Calculated properties

Formula & Symmetry & Case & Functional & Remark & Result & lab value \\
\hline
AlInO$_{3}$ & I4/mcm & constrained to the LaAlO$_{3}$ lattice & DFT (LDA) & - & computed band gap 0.4 eV & - \\
wurtzite gallium(III) phosphide & P6$_{3}$mc & +1.6% biaxial strain in (10$\bar{1}$0), no Poisson relaxation & DFT (LDA) & - & hole mass (harmonic mean over directions) 0.195 m_e & unstrained GaP (F-43m): hole mass 0.6 m_e (weighted average) \\
neodymium monosulfide (NdS) & Fm$\bar{3}$m & uniaxial strain ∥ [001]: -1.2% & hybrid DFT (HSE06) & - & computed band gap 0.0 eV & unstrained NdS (NaCl type, Fm-3m): band gap 0 eV (a metal, no gap) \\
CuAu-ordered Ga$_{0.5}$Al$_{0.5}$As & - & -2% (001) biaxial strain & PET-OMat-S (machine-learned potential) & - & lowest optical phonon at the zone centre (negative if imaginary) 79.90 cm⁻¹ & - \\
ordered SnPtS$_{3.5}$Se$_{0.5}$ & Cm & - & r2SCAN+rVV10 & - & electron effective mass 0.52 m_e & - \\
galena (PbS) & Fm-3m & +2.25% biaxial strain in the (001) plane & DFT (LDA) & without LO-TO splitting & highest zone-center phonon 87 cm-1 & unstrained PbS (Fm-3m): highest zone-centre phonon 65.04 cm⁻¹ (300 K, zone-centre TO phonon) \\
CrFeNi$_{2}$P$_{2}$ & P$\bar{6}$2m & -1.5% (0001) biaxial strain & DFT-PBE & - & density of states within about 0.4 eV of the Fermi level 0.796 states/eV per atom; spin polarisation near the Fermi level -28.89 %; largest spin moment on one atom 1.627 μB; energy relative to the unstrained cell 3.850 meV/atom; mean in-plane stress, positive in tension -2.732 GPa & - \\
ordered Sn$_{0.25}$Si$_{0.25}$Ge$_{0.5}$ & P$\bar{4}$m2 & uniaxial strain ∥ [001]: +1.2% & DFT (r2SCAN) & - & lowest optical phonon at the zone centre (negative if imaginary) 49.62 cm⁻¹ & - \\
CoFeNi$_{2}$ & Pmm2 & uniaxial strain ∥ [001]: +1% & MACE-MPA-0 (machine-learned potential) & - & energy relative to the unstrained cell 0.736 meV/atom; uniaxial stress, positive in tension 2.078 GPa & - \\
rocksalt barium monoxide & Fm$\bar{3}$m & - & PET-OMat-S+D3(BJ) (machine-learned potential) & - & bulk modulus 79 GPa & bulk modulus 66.2 GPa (halite, 298 K, isothermal, K' fixed at 5.7) \\
La$_{4}$O$_{9}$Y$_{2}$ & C2/m & at p = 15 GPa & DFT-PBEsol & - & lattice constant a 12.87 Å; lattice constant b 3.752 Å; lattice constant c 8.567 Å; density 7.154 g/cm³; mean distance to the nearest neighbour 2.264 Å; shortest distance from La to its first shell of neighbours 2.281 Å & - \\
ordered Zr$_{0.5}$Ti$_{0.5}$O$_{2}$ & Pc & uniaxially strained by +1.5% along [100], zero transverse strain & DFT-PBEsol & - & mean distance to the nearest neighbour 1.920 Å; shortest distance from Ti to its first shell of neighbours 1.839 Å; longest distance from Ti to its first shell of neighbours 2.075 Å & - \\
ordered Si$_{0.5}$Ge$_{0.25}$Sn$_{0.25}$ & P$\bar{4}$m2 & - & DFT-PBEsol & - & lowest optical phonon at the zone centre (negative if imaginary) 68.71 cm⁻¹ & - \\
Al$_{8}$Cu$_{2}$PtRu & C222 & -0.75% (001) biaxial strain & DFT-PBEsol & - & volume 15 Å³/atom & - \\
ordered Ga$_{2.5}$Al$_{2.5}$C$_{3}$N & P3m1 & - & PET-OMat-S (machine-learned potential) & - & shear modulus (Hill average) 97.50 GPa; Young's modulus (Hill average) 238.9 GPa; elastic constant C11 299.2 GPa; elastic constant C12 102.3 GPa; elastic constant C13 62.27 GPa; elastic constant C33 261.4 GPa & - \\
B2AsSb & R3m & - & SevenNet-l3i5 (machine-learned potential) & - & formation energy 0.2 eV/atom & - \\
spinel magnesium indium selenide & - & - & PBE+D3(BJ) & without LO-TO splitting & highest zone-center phonon 265 cm-1 & - \\
nickel(II) chromite (NiCr$_{2}$O$_{4}$) & Fd$\bar{3}$m & - & DFT (r2SCAN) & - & lattice constant a 8.294 Å; density 5.277 g/cm³; mean distance to the nearest neighbour 1.964 Å; shortest distance from Ni to its first shell of neighbours 1.955 Å; longest distance from Ni to its first shell of neighbours 1.955 Å & a = 8.3 Å (spinel), density 5.27 g/cm³ (spinel) \\
HfZrSi2O8 & I-4m2 & -0.5% biaxial strain in the (110) plane & PET-OMat-S (machine-learned potential) & - & energy relative to the unstrained cell 0.558 meV/atom; mean in-plane stress, positive in tension -1.615 GPa & - \\
FeNi$_{6}$Pt & P4/mmm & - & DFT-PBEsol & - & elastic constant C13 186.4 GPa; elastic constant C33 321.1 GPa; elastic constant C44 137.9 GPa; largest spin moment on one atom 2.805 μB & - \\
w-boron nitride & - & - & DFT (r2SCAN) & - & lattice constant a 2.547 Å; lattice constant c 4.212 Å; density 3.485 g/cm³; mean distance to the nearest neighbour 1.562 Å & a = 2.55, c = 4.215 Å (wurtzite (B4), X-ray powder diffraction), density 3.48 g/cm³ (wurtzite, 300 K) \\
Mo$_{3}$Te$_{3}$Tl & P6$_{3}$/m & uniaxial strain ∥ [11$\bar{2}$0]: -1.5% & HSE03 & - & computed band gap 0.0 eV & - \\
Cu$_{2}$Ni$_{6}$PdSn$_{3}$ & P$\bar{3}$m1 & - & DFT-PBEsol & - & density of states within about 0.4 eV of the Fermi level 0.563 states/eV per atom & - \\
ordered Ge$_{0.2}$Si$_{0.8}$ & Cm & +0.5% (100) biaxial strain & GFN1-xTB (tight binding) & - & volume 23 Å³/atom & - \\